We ran HSE06 on monoclinic BiSbS3 (space group No. 12) and found that its calculated direct band gap is 1.666 eV.
When orthorhombic Cd4SSe2Te (space group No. 25) is calculated with PET-OMAD-S+D3(BJ) (machine-learned potential), the bulk elastic modulus is 55 GPa.
We ran PET-MAD-S 1.6+D3(BJ) (machine-learned potential) on monoclinic In3GaTeSe3 (space group No. 8) (uniaxially strained by +2% along [001]) and found that its cell volume per atom is 30 Å³ per atom.
We ran PBEsol on monoclinic SrC2N2Se2 (space group No. 15) (uniaxially strained by -3.6% along [001]) and found that its elastic strain energy is 3.425 meV per atom and its σ (uniaxial, tension positive) is -1.476 GPa.
When Ba2Bi2O5 (space group P21/c) (-1.2% biaxial strain in the (001) plane) is calculated with PBE, the effective mass of electrons is 0.70 mₑ.
When rhombohedral Bi3GaO6 (space group No. 146) is calculated with MACE-MPA-0+D3(BJ) (machine-learned potential), the lowest optical phonon frequency at Γ (imaginary shown as negative) is 77.76 cm-1.
When cubic ZrS2 (space group No. 225) is calculated with r²SCAN, the relative energy E_rel (reference: P42/nmc structure) is 65.93 meV per atom.
We ran PBE on trigonal Ca2NH (space group No. 164) (shear strain of +4.5% between the [11-20] and [1-100] directions) and found that its average nearest-neighbour interatomic distance is 2.446 Å, its d_min(H–first shell) is 2.686 Å and its maximum first-shell H–neighbour separation r_max is 2.749 Å.
When Ag2BiPS4 (space group C2/m) is calculated with PBEsol, the lattice parameter along the a axis is 12.33 Å, the unit cell dimension b is 3.776 Å, the lattice parameter c is 6.645 Å, the calculated density is 6.374 g/cm3, the average nearest-neighbour interatomic distance is 2.600 Å and the interaxial angle β in the conventional cell is 100.4 °.
We ran r²SCAN on orthorhombic Ti3VSi4 (space group No. 47) and found that its D(E) averaged from about 0.2 eV below to about 0.2 eV above EF is 0.585 states/eV per atom.
We ran PBEsol on rhombohedral MgCdSn2O6 (space group No. 146) (uniaxially strained by -1% along [1-100]) and found that its average lateral strain is 0.341 %.
When orthorhombic Hf2ZrVO8 (space group No. 65) (biaxial ε∥ = -3.6%, (001) plane) is calculated with MACE-MPA-0 (machine-learned potential), the elastic strain energy is 29.92 meV per atom and the average of the two in-plane principal stresses (tension taken as positive) is -11.28 GPa.
We ran r²SCAN on orthorhombic Sc3AlN4 (space group No. 65) (uniaxial strain ∥ [001]: +2%, transverse dimensions constant) (remark: without LO-TO splitting) and found that its maximum zone-center phonon frequency (no LO-TO splitting) is 694 cm-1.
We ran PBEsol on m-HfO2 (uniaxially strained by -3% along [001]) and found that its elastic strain energy is 6.365 meV per atom and its σ (uniaxial, tension positive) is -5.644 GPa.
We ran MACE-MPA-0+D3(BJ) (machine-learned potential) on monoclinic SnSiO4 (space group No. 3) (remark: without LO-TO splitting) and found that its maximum zone-center phonon frequency (no LO-TO splitting) is 1016 cm-1.
We ran r²SCAN on orthorhombic V12AlSn3 (space group No. 47) (remark: doubtful) and found that its D(E) averaged from about 0.4 eV below to about 0.4 eV above EF is 1.153 states/eV per atom.
We ran PBEsol on orthorhombic GaAl2N3 (space group No. 71) and found that its static εr is 25.
We ran LDA (VWN) on Sb (space group Pm-3m) and found that its mean magnitude of the group velocity on the Fermi surface is 16.15 10⁵ m/s.
When tetragonal YInN2 (space group No. 123) is calculated with PBEsol, the second-order elastic constant C44 is 107.8 GPa.
We ran PET-OMat-S (machine-learned potential) on shandite (Ni3Pb2S2) (biaxial ε∥ = +1%, (0001) plane) and found that its cell volume per atom is 18 Å³ per atom. Measurements on unstrained Ni3Pb2S2 (R-3m) find a volume of 17.51 Å³/atom (diffraction).
When monoclinic Mn6PtNi5 (space group No. 10) (biaxial ε∥ = -3.6%, (010) plane) is calculated with PBE, the cell volume per atom is 13 Å³ per atom.
We ran spline MEAM (force field) on R8 Si (+1% equibiaxial strain in (0001), other strain components zero) (remark: doubtful: this method may have relaxed the cell to another structure than the given one) and found that its elastic strain energy is 2.641 meV per atom and its average of the two in-plane principal stresses (tension taken as positive) is 2.134 GPa.
When monoclinic MgCd2SeTe2 (space group No. 8) is calculated with MACE-MPA-0+D3(BJ) (machine-learned potential), the bulk elastic modulus is 42 GPa.
We ran PBE+D4 on wurtzite MgSe (remark: doubtful: it includes the strain energy of another functional's geometry) and found that its formation energy per atom is -1.3 eV/atom. In the lab, MgSe (NaCl type (B1), Fm-3m) shows a formation enthalpy of -272 kJ/mol (298 K).
We ran PBEsol on spinel ZnIn2O4 and found that its calculated density is 6.739 g/cm3, its average nearest-neighbour interatomic distance is 2.065 Å, its lattice parameter along the a axis is 8.911 Å and its average Zn-site bond length (4 nearest neighbors) is 2.020 Å.
We ran PBE+D3(BJ) on hexagonal TiSTe (space group No. 186) (remark: without LO-TO splitting) and found that its maximum zone-center phonon frequency (no LO-TO splitting) is 369 cm-1.
When 2H-SiC is calculated with PBE (remark: doubtful: it includes the strain energy of another functional's geometry), the relative energy E_rel (reference: P3m1 structure) is 2.78 meV per atom.
When rock-salt NbC (space group Fm-3m) (+2.4% biaxial strain in the (001) plane, other dimensions held) is calculated with optB88-vdW, the calculated energy band gap is 0.0 eV. In the lab, unstrained NbC (NaCl type, Fm-3m) shows a band gap of 0 eV (a metal, no gap).
We ran r²SCAN on hexagonal Sc5Pb3 (space group No. 193) (remark: doubtful: it includes the strain energy of another functional's geometry) and found that its formation energy per atom is -0.6 eV/atom. Measurements on Sc5Pb3 (P63/mcm) find a formation enthalpy of -0.6353 eV/atom (high-temperature direct synthesis calorimetry).
We ran PBEsol on LaYO3 (space group P3m1) (at 7.5 GPa) (remark: without LO-TO splitting) and found that its maximum zone-center phonon frequency (no LO-TO splitting) is 514 cm-1.
When trigonal MgSn5O6 (space group No. 156) is calculated with MACE-MPA-0 (machine-learned potential) (remark: doubtful: it relaxed to a cell whose proportions differ from the given one's by over 8%; without LO-TO splitting), the maximum zone-center phonon frequency (no LO-TO splitting) is 545 cm-1.
When orthorhombic TaNbO5 (space group No. 25) is calculated with PBE, the cell volume per atom is 13 Å³ per atom.